First-principles data

formula  space group  case  measured  theory  remark  result
Ca₃PbH₂ (110)  Cmcm, No. 63  film 20.8 angstroms in thickness  -  DFT-PBEsol  -  electron affinity 2.85 eV
MnFe2CoNi2  P4mm  (110) surface, 6.9 Å film  -  DFT-r2SCAN  -  spin polarisation near the Fermi level -57.69 %; largest spin moment on one atom 4.007 μB
ThPtAl (101̄0)  P6̄2m, No. 189  film 18.7 angstroms in thickness  -  PET-OMat-S (machine-learned potential)  -  surface energy 1.32 J/m²
Ni₆In₂N  P4/mmm, No. 123  neutral interstitial H, supercell of 36 atoms  -  MS-PBEl  -  density of states within about 0.4 eV of the Fermi level 0.687 states/eV per atom
Sr₂PtAl (112̄0)  R3m, No. 160  film 6.5 angstroms in thickness  -  DFT-HSE06  -  calculated band gap 0.00 eV
ErNi₃Si₂  P6/mmm, No. 191  -  -  DFT-PBEsol  -  density of states within about 0.4 eV of the Fermi level 1.400 states/eV per atom; spin polarisation near the Fermi level -57.34 %; largest spin moment on one atom 2.588 μB
Mg3NiO4  Cmmm  -  -  DFT-PBEsol  -  hole mass (harmonic mean over directions) 3.448 m_e; shear modulus (Hill average) 116.8 GPa; Young's modulus (Hill average) 285.6 GPa; largest spin moment on one atom 1.556 μB; Poisson's ratio (Hill average) 0.222; longitudinal speed of sound in a polycrystal 8.614 km/s
Ti₃Ag₃S₈  R3̄m, No. 166  neutral Ti-on-Ag antisite defect (4-fold site), supercell of 28 atoms  -  DFT-HSE06  -  density of states within about 0.4 eV of the Fermi level 0.286 states/eV per atom
Sr₆RhSb₂  -  thin film exposing the (101̄0) face, around 8 Å in thickness, indices relative to the ordered structure's axes, outermost Sr exchanged for Na  -  DFT-HSE06  -  density of states within about 0.2 eV of the Fermi level 0.275 states/eV per atom
CaPt₂GaSi (100)  P4/nmm, No. 129  film 8.3 angstroms in thickness  -  HSE12s  -  density of states within about 0.2 eV of the Fermi level 0.402 states/eV per atom
Mn₆Co₅Ga (010)  Cmmm, No. 65  film 6.0 angstroms in thickness  -  DFT-HSE06  doubtful  spin polarisation near the Fermi level 13.00 %
YHBrI  P6₃mc, No. 186  freestanding sheet, 4-layer stack  -  HSE06+D3  -  calculated smallest direct gap 3.887 eV
V3Mo2Ru  P4/mmm  (110) surface, 8.5 Å film  -  DFT-r2SCAN  -  density of states within about 0.2 eV of the Fermi level 0.862 states/eV per atom
Li₅CuO₄  C2/m, No. 12  -  -  DFT-PBEsol  -  bulk modulus 84 GPa
HgSe (mercuric selenide)  Pmmn, No. 59  (100) facet, film 4.3 angstroms in thickness  bulk HgSe (F-43m): band gap 0.0 eV (zero-gap material)  HISS+SOC  -  calculated band gap 2.39 eV
1T-titanium diselenide  -  Sc dopant on a Ti site, sublattice concentration 1/9  -  PET-OMat-S (machine-learned potential)  doubtful: it includes the strain energy of another functional's geometry  substitution energy -0.58 eV
Ga₂Te₅ (digallium pentatelluride)  I4/m, No. 87  S dopant on a Ga site, sublattice concentration 1/8  -  DFT-HSE06  doubtful: it includes the strain energy of another functional's geometry  substitution energy 2.88 eV
Sr2CdO3  Imm2  Ga substituting for Cd, 1 in 5  -  DFT-r2SCAN  doubtful: it includes the strain energy of another functional's geometry  substitution energy -0.47 eV
Hg₃Te₂Cl₂  I2₁3, No. 199  As dopant on a Te site, sublattice concentration 1/8  -  DFT-r2SCAN  -  substitution energy 1.33 eV
MgCdZn2O4  I-4  -  -  DFT-r2SCAN  -  lattice constant a 4.691 Å; lattice constant c 9.299 Å
YNi3AuB  P-31m  -  -  r2SCAN+rVV10  -  density of states within about 0.4 eV of the Fermi level 0.432 states/eV per atom
Y₄CoPd (001)  C2/c, No. 15  film 10.2 angstroms in thickness  -  DFT-r2SCAN  -  density of states within about 0.2 eV of the Fermi level 1.010 states/eV per atom
WCl₃Br  C2/m, No. 12  I dopant on a Cl site (2-fold site), 4.17% I doping  -  r2SCAN+D3(BJ)  -  lattice constant a 12.34 Å; lattice constant b 6.641 Å; lattice constant c 8.031 Å; mean distance from the doped site to its 2 nearest neighbours 2.659 Å; change in volume per atom 1.888 %
L12 Ni₃Sn  Pm3̄m, No. 221  -  a = 3.735 Å (diffraction)  DFT-PBEsol  -  lattice constant a 3.677 Å